With r2SCAN meta-GGA, we obtain for KLiS2 (P3m1) an electron band mass of 0.64 m_0. With DFT (PBEsol), we obtain for monoclinic Ni6Pt2GeSi7 (Pm, no. 6) (under an applied pressure of 10 GPa) a density of states N(E) averaged over approximately E_F ± 0.4 eV of 0.282 states/eV per atom. Calculations on monoclinic GaIn2Sb3N6 (Cm, no. 8) with DFT (PBEsol) yield a ρ of 6.112 g/cm^3, an average nearest-neighbor distance of 2.020 Å, a unit-cell parameter a of 12.81 Å, a b-axis lattice constant of 3.373 Å, a lattice parameter c of 9.640 Å and an angle between the a and c axes of the conventional cell of 102.4 °. With revPBE, we obtain for monoclinic Mo2VSc (P2/m, no. 10) ((010)-plane biaxial strain: -1.5%) a density of states N(E) averaged over approximately E_F ± 0.2 eV of 1.101 states/eV per atom, a ⟨v_F⟩ of 3.535 10⁵ m/s, an elastic strain energy of 4.430 meV atom⁻¹ and a direction-averaged in-plane stress σ_ip (positive for tension) of -2.636 GPa. Calculations on Cd2SSe (P3m1) (-2.4% biaxial strain in the (0001) plane) with DFT (PBE) (remark: doubtful) yield an ε(0) of 10.7. Calculations on monoclinic In5AlAs6 (Cm, no. 8) (+1% strain applied along the [010] axis) with PET-OMAD-S (machine-learned potential) yield a mean atomic volume of 27.4 A^3/atom. Calculations on orthorhombic Fe10Re2Nd (Immm, no. 71) with DFT (PBE) yield a unit-cell parameter a of 4.684 Å, a b-axis lattice constant of 8.534 Å and a lattice parameter c of 8.712 Å. With MACE-MPA-0 (machine-learned potential), we obtain for tetragonal NiCu5Ti4 (P4/mmm, no. 123) a lowest zone-center optical phonon frequency (negative if imaginary) of 73.08 1/cm. With DFT-LDA, we obtain for trigonal Al3P2As (P3m1, no. 156) an E_f of -0.56 eV per atom. Calculations on HfZrGeSiO8 (I-4) (+1.6% biaxial strain in the (001) plane, other dimensions held) with DFT (PBE) (remark: doubtful) yield an electron band mass of 1.64 m_0. Calculations on hexagonal SnCo3Ti3Si2 (P-62m, no. 189) (cell parameters taken from Ti3Co3GeSi2) with DFT (PBEsol) yield a density of states N(E) averaged over approximately E_F ± 0.2 eV of 0.741 states/eV per atom. With MACE-MPA-0 (machine-learned potential), we obtain for monoclinic HfGe2SiO8 (Pm, no. 6) a G_H of 129.2 GPa and a Young's modulus E in the Hill approximation of 323.3 GPa. Calculations on orthorhombic WOS (Cmmm, no. 65) (-1% strain applied along the [100] axis) with DFT (PBEsol) yield a mean atomic volume of 14.0 A^3/atom. With DFT (PBEsol), we obtain for A15 RhNb3 a mean atomic volume of 16.6 A^3/atom. In experiments on it, the volume is 16.73 Å³/atom (diffraction). Calculations on tetragonal ordered Sc0.5In0.5N (P4/nmm, no. 129) with DFT (PBE) (remark: without LO-TO splitting) yield an ω_max(Γ) of 571 1/cm. Calculations on Lu2F3Cl3 (P-6m2) with BLYP yield a calculated direct band gap of 4.284 eV. Calculations on orthorhombic SnTiPb2O6 (Pmm2, no. 25) with vdW-DF-cx yield an electron band mass of 0.58 m_0. Calculations on monoclinic Co2RbCs3O5 (C2/c, no. 15) with PBE+U yield an E_f of -1.50 eV per atom. Calculations on HfZr2TiS8 (P-4m2) with DFT (PBE) yield a ρ of 4.566 g/cm^3, an average nearest-neighbor distance of 2.519 Å, a unit-cell parameter a of 4.363 Å, a lattice parameter c of 12.71 Å and an average nearest-neighbor distance at the 2-coordinate S site of 2.519 Å. Calculations on hexagonal CoSb6Te2 (P-62m, no. 189) with DFT (PBE) yield a DOS at the Fermi level of 0.634 states/eV per atom. With HSE06@PBE, we obtain for ZnSO4 (I-4) a calculated direct band gap of 7.137 eV. With GW (G0W0 from PBE), we obtain for 2H-SiC (P63mc) a calculated direct band gap of 4.895 eV. As measured, SiC (3C, F-43m) has a smallest direct gap of 6.0 eV (298 K). Calculations on rhombohedral Al3Ga4N7 (R3m, no. 160) with PET-MAD-S 1.6 (machine-learned potential) yield a bulk modulus of 194 GPa. Calculations on orthorhombic WHfSiGeO8 (Imm2, no. 44) with DFT (PBE) (remark: doubtful: it includes the strain energy of another functional's geometry) yield an E_f of -2.25 eV per atom.